Computed values

| crystal | space group | system | method | remark | result | measured |
|---|---|---|---|---|---|---|
| Sr2CaSbBr3 | P4/mmm | neutral Ca vacancy (V_Ca), 28-atom cell | PBEsol | doubtful: the moment doesn't fit the electron count, so bands are partly filled on this k-mesh | computed maximum bandgap in the neighbourhood of the Fermi energy 1.515 eV; computed occupied-unoccupied gap 0.000 eV | - |
| β-CuCNS | R3m | Cu-site Hf (Hf_Cu), 1 in 8 | SCAN0 | - | computed occupied-unoccupied gap 1.924 eV; total magnetization of the cell 3 μB; largest local spin magnetic moment μ_spin 1.221 μB | - |
| ordered Hf0.25Zr0.75Sb0.5As0.5 | P3m1 | neutral O at an interstitial site (O_i), 32-atom cell, from the pure elements | MACE-MPA-0 (machine-learned potential) | - | defect formation energy -2.16 eV | - |
| Ir2CoNi | - | slab model of the (100) surface, about 7 Å thick, with Fe for the outermost Co | HSE06 | doubtful | average DOS within approximately ±0.2 eV of the Fermi level 0.400 states/eV per atom; DOS spin polarization near EF 3.14 % | - |
| Ba2In2O5 | P4/mmm | Ge substituting for In, 12.5% Ge | HSE06 | - | computed maximum bandgap in the neighbourhood of the Fermi energy 0.923 eV; computed occupied-unoccupied gap 0.000 eV | Ba2In2O5 (Ima2): optical gap 2.94 eV (at an unstated temperature, by diffuse reflectance spectroscopy, on a polycrystal) |
| Pb4TeSO10 | Cm | - | HSE06 | - | hole effective mass (harmonic mean over directions) 1.503 m0 | - |
| Sc2Ti2Sn2O(100) surface | I4/mmm | 6.2 Å film | MACE-MPA-0 (machine-learned potential) | - | surface energy γ 1.24 J/m2 | - |
| FeTeO3F | P21/c | - | HSE06 | not the ground state | largest local spin magnetic moment μ_spin 4.174 μB | - |
| CaScCu2Ga2 | P-3m1 | neutral Cu vacancy, 36-atom cell, from the pure elements | PBEsol | - | defect formation energy 1.38 eV | - |
| BaFeSi3(100) surface | I4mm | 12.7 Å film | PBEsol | doubtful | avg. NN distance rNN 2.489 Å; vertical distance between the film's topmost and bottommost nuclei 11.18 Å; shortest interatomic distance 2.220 Å | - |
| PdAu2Zn6 | C2/m | - | PET-MAD-S 1.6 (machine-learned potential) | - | modulus of rigidity (Hill average) 24.34 GPa; isotropic Young's modulus in the Voigt–Reuss–Hill (VRH) scheme 67.50 GPa; Poisson's ratio from the Hill-averaged bulk and shear moduli 0.387; polycrystalline longitudinal sound velocity 3.441 km s⁻¹; transverse wave speed cT in a polycrystalline solid 1.478 km s⁻¹; elastic-constant Debye temperature TD 202.6 K | - |
| TiAl3 | I4/mmm | - | LDA (VWN) | - | average DOS within approximately ±0.4 eV of the Fermi level 0.392 states/eV per atom | - |
| K2CuVSe4(100) surface | Fddd | 4.2 Å film | HISS | - | largest local spin magnetic moment μ_spin 2.532 μB | - |
| Ta3Mo3C4 | P4mm | neutral Ta vacancy (site 2 of 3), 40-atom cell | r2SCAN | - | average DOS within approximately ±0.4 eV of the Fermi level 0.454 states/eV per atom | - |
| Sc10Sn3Sb3 | P-62m | neutral Sb vacancy, 32-atom cell | rev-vdW-DF2 | - | average DOS within approximately ±0.4 eV of the Fermi level 0.984 states/eV per atom | - |
| UIrSn | P-62m | (10-10) surface, 18.9 Å film | PBEsol | - | average DOS within approximately ±0.2 eV of the Fermi level 1.950 states/eV per atom; DOS spin polarization near EF 84.39 %; largest local spin magnetic moment μ_spin 2.070 μB | - |
| PbO2(100) surface | Pnma | 16.3 Å film | PBEsol | - | work function Φ 6.96 eV | - |
| Cu2Al | P-3m1 | (11-20) surface, 8.2 Å film | HSE06 | - | work function Φ 4.67 eV | - |
| IrCu | C2/m | - | r2SCAN+SOC | - | formation enthalpy 0.14 eV per atom | - |
| Tl2TcFCl5 | I4mm | - | optB88-vdW | doubtful: the average over energy may be far from the value at the Fermi level itself, and can even change the other way | average DOS within approximately ±0.4 eV of the Fermi level 0.846 states/eV per atom | - |
| CrRu2(100) surface | C2/m | 4.6 Å film | HSE06 | - | work function Φ 4.27 eV | - |
| Ag8In2Sn(100) surface | C2/m | 14.3 Å film | PBEsol | doubtful | average DOS within approximately ±0.2 eV of the Fermi level 0.346 states/eV per atom | - |
| Sr2MgBi2 | Cmc21 | - | HISS | - | computed Eg^dir 1.249 eV | - |
| Ba3Au2In7 | C2/m | neutral Ba vacancy (V_Ba) (20-fold site), 36-atom cell, from the pure elements | PET-MAD-S 1.6 (machine-learned potential) | - | defect formation energy 3.42 eV | - |
| La3Pd(110) surface | Cmcm | 7.3 Å film | r2SCAN+SOC | - | computed band gap 0.00 eV | - |
| La2PtGa(010) surface | P21/m | 6.5 Å film | SG4 | - | average DOS within approximately ±0.2 eV of the Fermi level 1.121 states/eV per atom | - |
| L12 CrPt3 | Pm-3m | Ni substituting for Pt, 1 in 24 | HSE06 | - | average DOS within approximately ±0.4 eV of the Fermi level 0.558 states/eV per atom; DOS spin polarization near EF 19.38 %; total magnetization of the cell 28.65 μB; largest local spin magnetic moment μ_spin 3.423 μB | - |
| La2InSi2 | P4/mbm | - | N12 | - | average DOS within approximately ±0.4 eV of the Fermi level 0.518 states/eV per atom | - |
| Hf2PtS6 | P-3m1 | S-site As (As_S) (site 3 of 3), 1 in 24 | PET-OMat-S+D3(BJ) (machine-learned potential) | - | energy of substitution 2.88 eV | - |
| Ti4AuGa3 | P4/mmm | In substituting for Ga (site 2 of 2), 1 in 12 | BEEF-vdW | - | average DOS within approximately ±0.4 eV of the Fermi level 0.829 states/eV per atom | - |
| LaPdTl | P31m | neutral N at an interstitial site (N_i), 27-atom cell, from the pure elements | rev-vdW-DF2 | doubtful: it includes the strain energy of another functional's geometry | defect formation energy -0.59 eV | - |
| CsCl-type MnPd | - | Mn-site Pb (Pb_Mn), 1 in 16 | PBEsol | - | average DOS within approximately ±0.4 eV of the Fermi level 0.623 states/eV per atom; DOS spin polarization near EF -2.96 %; total magnetization of the cell 3.896 μB; largest local spin magnetic moment μ_spin 3.896 μB | - |